DFT results

compound & symmetry & case & theory & remark & result & experimental value \\
\hline
Mn$_{2}$O$_{3}$ (manganese oxide) & C2/c, #15 & - & r2SCAN+U+rVV10 & - & volume 10.3 Å³/atom & Mn2O3 (Ia-3): volume 10.44 Å³/atom (diffraction) \\
RbBe3H7 & P1 & - & r2SCAN+rVV10 & - & net moment 0.00 μB/atom & - \\
beta-NaFeO$_{2}$ & - & - & r2SCANh & - & largest atomic moment 3.68 μB; magnetisation 0.00 T; lead of parallel spins over the best other order -314 meV per magnetic atom & ordered moment 4.2 μB (β, for Fe, 290 K); NaFeO2 (R-3m): saturation moment per atom 1.25 μB (in a saturating field, pulsed-field magnetization to 25 T) \\
Au-In compound AuIn$_{2}$ & Fm$\bar{3}$m, #225 & - & DFT-PBEsol & - & energy of formation -0.25 eV/atom & formation enthalpy -18 kcal/mol (298.15 K) \\
La-Au-Ga compound LaAuGa & Imm2, #44 & - & DFT-r2SCAN & - & net moment 0.00 μB/atom & - \\
orthorhombic PuNb2O6 (plutonium niobium oxide) & Pmc2_1 & - & PET-OMat, harmonic, on a structure that the potential relaxed and DFT didn't & - & lowest optical phonon at Γ (negative if imaginary) by a learned potential 68 cm⁻¹; highest phonon at Γ without the LO shift by a learned potential 773 cm⁻¹; lowest phonon among the waves that double the cell (negative if imaginary) by a learned potential 32 cm⁻¹; most imaginary phonon (negative, or 0 if there is none) by a learned potential 0 cm⁻¹; top of the phonon spectrum by a learned potential 773 cm⁻¹; mean phonon frequency by a learned potential 301 cm⁻¹ & - \\
Ca2VWO6 & P21/c & - & r2SCAN+rVV10 & - & net moment 0.00 μB/atom & - \\
Ra$_{3}$BaCo$_{4}$O$_{12}$ (radium barium cobalt oxide) & P$\bar{6}$m2, #187 & - & r2SCAN+U & - & energy of formation -1.91 eV/atom & - \\
RuP$_{4}$ (ruthenium phosphide) & C222$_{1}$, #20 & - & DFT-r2SCAN & - & density 4.81 g/cm³; energy above competing phases 37 meV/atom; cohesive energy 4.46 eV/atom & RuP4 (r (CdP4 type), P21/c): density 4.86 g/cm³ (298 K, X-ray density) \\
MnRhSb (manganese rhodium antimonide) & P4/nmm, #129 & - & DFT-r2SCAN & the magnetic order is undecided & net moment 0.00 μB/atom & MnRhSb (C1_b half-Heusler, F-43m): saturation moment per atom 1.21 μB \\
Ta3I6Br & I4/m & - & r2SCAN+rVV10 & - & energy of formation -0.57 eV/atom & - \\
Lu$_{2}$Te$_{5}$O$_{13}$ & P$\bar{1}$, #2 & - & G0W0 with spin-orbit coupling & - & computed band gap 4.83 eV & - \\
PmAu4Zn2 & I4/mmm & pair: Au Zn & PET-OMat, in a cluster expansion on structures that the potential relaxed and DFT didn't & or higher & temperature of full disorder by a learned potential's cluster expansion 4000 K & - \\
Ba$_{4}$MnFe$_{3}$O$_{12}$ (barium manganese iron oxide) & Im$\bar{3}$, #204 & - & DFT-PBE & - & largest atomic moment 2.83 μB; magnetisation 0.42 T; size of the spin polarisation at Fermi level 98 %; lead of parallel spins over the best other order -0.4 meV per magnetic atom & - \\
Sm$_{2}$CrN$_{3}$ (samarium chromium nitride) & Immm, #71 & - & DFT-PBE & - & volume 13.8 Å³/atom & - \\
KNb$_{4}$O$_{5}$F & P4/mmm, #123 & - & DFT-r2SCAN & - & volume 13.2 Å³/atom & volume 13.15 Å³/atom (diffraction) \\
LaCrN$_{2}$ (lanthanum chromium nitride) & P4/mmm, #123 & - & DFT-PBE & - & density 6.85 g/cm³; cohesive energy 5.64 eV/atom; states at Fermi level 0.46 per eV per atom & - \\
LaY$_{3}$S$_{4}$ (lanthanum yttrium sulfide) & I4/mmm, #139 & - & DFT-r2SCAN & - & energy of formation -2.27 eV/atom & - \\
(SCl$_{3}$)(BF$_{4}$) & P$\bar{1}$, #2 & - & r2SCAN+D4 & - & net moment 0.00 μB/atom & - \\
NiMnO2(OH)2 & C2/m & - & r2SCAN+rVV10 & - & density 4.41 g/cm³; cohesive energy 4.56 eV/atom & - \\
Ni2Ge & P63/mmc & - & DFT-r2SCAN & - & density 9.14 g/cm³; energy above competing phases 33 meV/atom; cohesive energy 4.62 eV/atom; states at Fermi level 0.60 per eV per atom & - \\
GaCrV2O6 & R3 & - & r2SCAN+U & - & net moment 0.10 μB/atom & - \\
Hf-Ni-Ir-Al compound Hf$_{3}$NiIr$_{2}$Al$_{3}$ & P$\bar{6}$2m, #189 & - & DFT-r2SCAN & - & density 11.90 g/cm³; cohesive energy 6.32 eV/atom; states at Fermi level 0.304 per eV per atom & - \\
Mg$_{2}$CoFe$_{3}$O$_{6}$ (magnesium cobalt iron oxide) & C2/m, #12 & - & r2SCAN+U & - & computed least direct gap 2.06 eV & - \\